La2O2Se [No. 164], pressure: 2 GPa; DFT-LDA; volume: 19 Å³/atom [expt.: La2O2Se (P-3m1) at ambient pressure: volume 20.44 Å³/atom (diffraction)]
Sc2PdAg [No. 225]; MACE-MPA-0 (machine-learned potential); bulk modulus: 81 GPa